DFT results

formula	symmetry	case	functional	remark	result	lab value
CuO5Sc3	C2/m, monoclinic	-	r²SCAN	-	average volume per atom 12.8 Å^3/atom	-
Si3V4Zn	C2/m, monoclinic	-	r²SCAN	-	ρ_calc 5.58 g cm⁻³; energy above the convex hull of competing phases 66 meV atom⁻¹; energy of cohesion 4.72 eV atom⁻¹; D(E_F) 0.56 per eV per atom	-
Ca3B4	Pmc21	no spin	r²SCAN	-	formation energy per atom -0.25 eV atom⁻¹	-
Ge2RuO6	Pbcn	-	r²SCAN	-	net magnetization 0.00 μ_B/atom	-
CrHfNSe2	R-3m, rhombohedral	-	r2SCAN+rVV10	-	ρ_calc 7.61 g cm⁻³; energy above the convex hull of competing phases 38 meV atom⁻¹; energy of cohesion 5.48 eV atom⁻¹	-
NbP2Se6	P1, triclinic	double counting: fixed, bands: r2scan, kelvin: 600	r2SCAN+DMFT at 600 K with a fixed double counting	-	magnetic-ion PDOS normalized to the total DOS at the poorer DMFT gap edge (0 when the gap is absent or determined by a wide band) 67 %	-
AlO4P	P3_2, trigonal	-	r²SCAN	-	formation energy per atom -2.63 eV atom⁻¹	AlO4P (P3221): formation enthalpy -1734 kJ/mol (298.15 K, HF solution calorimetry of Juza et al.)
Fe2O6SrTe	Cmc2_1, orthorhombic	-	r²SCAN	-	shear modulus 42 GPa; Young's modulus E 110 GPa	-
OZn	Cmcm, orthorhombic	-	r²SCAN	-	net magnetization 0.00 μ_B/atom	OZn (P63mc): saturation moment per atom 0.0045 μB (298 K, defect-induced, 480 nm sputtered oxygen-tuned film; thicker films diamagnetic, SQUID magnetometry)
PbSe4Sr3	I4/mmm, tetragonal	-	the RPA on formation and cohesion (on r2SCAN's orbitals)	-	RPA cohesive energy 4.07 eV atom⁻¹; energy of formation from the elements within the RPA -1.94 eV atom⁻¹	-
VZnZr	Imma, orthorhombic	-	r²SCAN	-	average volume per atom 17.1 Å^3/atom	-
Fe2Ge2Y	I4/mmm, tetragonal	(1 0 5) slab	PBEsol	-	workfunction 3.84 eV	-
TiAu4	I4/m	-	r²SCAN	-	shear modulus 44 GPa; Young's modulus E 121 GPa	-
CoPb	P4/nmm, tetragonal	-	r²SCAN	-	ρ_calc 10.53 g cm⁻³; energy above the convex hull of competing phases 29 meV atom⁻¹; energy of cohesion 3.74 eV atom⁻¹; D(E_F) 0.57 per eV per atom	-
B2S	I4_1/amd, tetragonal	-	HSE06	-	calculated smallest valence-to-conduction band separation at the same k-point 2.33 eV	-
Mg2MnN4W	P6_3/mmc, hexagonal	-	r²SCAN	-	ρ_calc 7.62 g cm⁻³; energy above the convex hull of competing phases 0 meV atom⁻¹; energy of cohesion 5.19 eV atom⁻¹; D(E_F) 0.02 per eV per atom	-
BW4	P-4m2, tetragonal	-	r²SCAN	-	average volume per atom 13.7 Å^3/atom	-
Cu3FeO9Rh4	C2/m, monoclinic	-	r2SCAN+U	-	shear modulus 46 GPa; Young's modulus E 126 GPa	-
AsCs3F9InMn3	P-42_1m, tetragonal	-	r²SCAN	-	ρ_calc 5.12 g cm⁻³; energy above the convex hull of competing phases 42 meV atom⁻¹; energy of cohesion 4.10 eV atom⁻¹	-
Au2MoO6Pt	Pca2_1, orthorhombic	spin-unpolarized	r²SCAN	-	formation energy per atom -0.96 eV atom⁻¹	-
Te2Th	P-3m1, trigonal	-	r2SCAN+rVV10	-	calculated smallest valence-to-conduction band separation at the same k-point 1.96 eV	-
Hg2Sn	Fm-3m, cubic	-	r2SCAN+rVV10	-	net magnetization 0.00 μ_B/atom	-
O24Sr7Tc8	P-4m2, tetragonal	-	r²SCAN	-	calculated electronic band gap 0.00 eV	-
O4OsSc	P-42_1m, tetragonal	-	r²SCAN	-	largest altermagnetic band splitting 0.45 eV; avg. altermagnetic splitting ΔE_avg 0.107 eV; E(lowest non-altermagnetic order) − E(lowest altermagnetic order) 1.7 meV per magnetic atom	-
C20H18O2N4	P-1	-	HSE06+D3	-	calculated smallest valence-to-conduction band separation at the same k-point 1.66 eV; ρ_calc 1.31 g cm⁻³; energy above the convex hull of competing phases 389 meV atom⁻¹	-
FeLa2Te4	P-1, triclinic	-	r2SCAN+rVV10	-	net magnetization 0.00 μ_B/atom	-
Fe4Os	Fmmm, orthorhombic	-	r2SCAN with spin-orbit coupling, self-consistent	-	MAE per unit volume K in r2SCAN with self-consistent spin-orbit coupling 3.45 MJ/m³; E_MCA per magnetic atom (self-consistent r2SCAN+SOC) 0.337 meV	-
AlCa2Ni6O14	P2_1/m, monoclinic	-	r²SCAN	-	average volume per atom 11.6 Å^3/atom	-
BRu4	Cm, monoclinic	-	r²SCAN	-	ρ_calc 11.35 g cm⁻³; energy above the convex hull of competing phases 48 meV atom⁻¹; energy of cohesion 6.37 eV atom⁻¹; D(E_F) 0.60 per eV per atom	-
HoNiPb5	C2/m, monoclinic	-	r²SCAN	4f moments left out	net magnetization 0.00 μ_B/atom	-
AlFeO3	C2/m, monoclinic	-	r2SCAN+U	-	average volume per atom 10.4 Å^3/atom	AlFeO3 (Pna21): volume 9.82 Å³/atom (30 K, diffraction)
RhS3V	Pna2_1, orthorhombic	-	r2SCAN+rVV10	-	average volume per atom 16.1 Å^3/atom	-